{"formula": "Mg2CdZnO4", "sg": "No. 156", "case": "(11-20) surface, 5.0 Å thick layer", "xc": "DFT (PBE)", "surface energy per unit area [J/m2]": 0.97}
{"formula": "W2MoSi6", "sg": "No. 12", "case": "(110) surface, 8.5 Å thick layer", "xc": "DFT (PBE)", "electronic density of states near the Fermi level (within about 0.2 eV) [states/eV per atom]": 0.384}
{"formula": "Ga2AlNP2", "sg": "Imm2", "case": "(100) surface, 7.3 Å film", "xc": "WC", "ionization potential [eV]": 5.16}
{"formula": "3R-NbS2", "xc": "MS2", "electronic density of states near the Fermi level (within about 0.2 eV) [states/eV per atom]": 0.850, "⟨vF⟩ [10⁵ m/s]": 2.436}
{"formula": "Ga2AlP3", "sg": "No. 119", "xc": "DFT (PBE)", "computed Eg [eV]": 1.61}
{"formula": "WMo3Te8", "sg": "Imm2", "xc": "RPBE", "computed widest band gap in the vicinity of the Fermi level [eV]": 0.765, "computed E_LUMO − E_HOMO [eV]": 0.765}
{"formula": "Sc3Ga2N5", "sg": "No. 12", "xc": "PET-OMAD-S+D3(BJ) (machine-learned potential)", "formation energy from the elements [eV/atom]": -1.42}
{"formula": "CuPt-ordered Ga2PAs", "case": "(11-20) surface, 7.8 Å thick layer", "xc": "HSE06@PBE", "computed smallest direct gap [eV]": 2.301, "experiment": "GaP0.5As0.5 (alloy, F-43m): smallest direct gap 2.04 eV (polycrystal, 1e+17 carriers per cm³, 300 K, electroreflectance)"}
{"formula": "SrB6", "sg": "No. 221", "case": "(110) surface, 11.8 Å thick layer", "xc": "PET-OMat-S (machine-learned potential)", "surface energy per unit area [J/m2]": 2.65}
{"formula": "PtPdGe2", "sg": "No. 31", "case": "(010) surface, 5.7 Å thick layer", "xc": "DFT (PBE)", "remark": "doubtful: it includes the strain energy of another functional's geometry", "surface energy per unit area [J/m2]": 1.22}
{"formula": "TiCrB4", "sg": "No. 191", "xc": "DFT (PBEsol)", "electronic density of states near the Fermi level (within about 0.4 eV) [states/eV per atom]": 0.503, "spin polarisation of the electronic states near the Fermi level [%]": 33.01, "largest atomic spin magnetic moment [Bohr magnetons]": 1.014}
{"formula": "chalcopyrite CuGaSe2", "sg": "I-42d", "case": "Mn substituting for Cu, under -1.6% of biaxial strain in the (001) plane, 1 in 8", "xc": "DFT (PBEsol)", "substitutional energy [eV]": 1.06}
{"formula": "CdNi2O4", "sg": "No. 227", "xc": "DFT (PBEsol)", "magnetic moment per atom [μB per atom]": 0.28}
{"formula": "BaCdSbF", "sg": "No. 129", "case": "(100) surface, 9.3 Å thick layer", "xc": "DFT (PBE)", "ionization potential [eV]": 3.17}
{"formula": "PtCu3", "sg": "No. 12", "case": "(010) surface, 8.1 Å thick layer", "xc": "DFT (PBEsol)", "work function Φ [eV]": 4.71}
{"formula": "Nb2Br7Cl", "sg": "No. 8", "xc": "PET-MAD-S 1.6+D3(BJ) (machine-learned potential)", "incompressibility [GPa]": 17}
{"formula": "ScCuS2", "sg": "P3m1", "case": "(11-20) surface, 5.6 Å film", "xc": "DFT (PBE)", "surface energy per unit area [J/m2]": 0.65}
{"formula": "K8Ag2Au2Bi3Sb", "sg": "No. 8", "xc": "PET-OMat-S+D3(BJ) (machine-learned potential)", "average volume per atom [Å^3/atom]": 33.6}
{"formula": "Ti2CN", "sg": "No. 123", "case": "(110) surface, 8.5 Å thick layer", "xc": "MACE-MPA-0 (machine-learned potential)", "surface energy per unit area [J/m2]": 1.96}
{"formula": "Sn", "sg": "Ia-3", "case": "(110) surface, 8.4 Å film, hydrogen-capped", "xc": "vdW-DF2", "electron affinity χ [eV]": 4.71}
{"formula": "cubic perovskite SrSnO3", "xc": "DFT (PBEsol)", "average volume per atom [Å^3/atom]": 13.3, "experiment": "SrSnO3 (Pnma): volume 13.13 Å³/atom (diffraction)"}
{"formula": "MoWSe4", "sg": "No. 187", "case": "neutral W vacancy (V_W), 24-atom supercell", "xc": "PBE+D3(BJ)", "average outward movement of the atoms coordinating the defect site [Å]": -0.037, "maximum displacement of a host atom from its unrelaxed position [Å]": 0.053}
{"formula": "HfO2", "sg": "P42/nmc", "case": "(100) surface, 8.8 Å film", "xc": "DFT-LDA", "mean nearest-neighbour distance [Å]": 2.033, "film thickness measured between the outermost atomic centers [Å]": 7.174, "closest atom–atom distance [Å]": 1.986}
{"formula": "Ni2ZrTiO6", "sg": "R3", "case": "Li substituting for Ni (site 1 of 2), 1 in 8", "xc": "DFT (PBE)", "largest atomic spin magnetic moment [Bohr magnetons]": 1.461}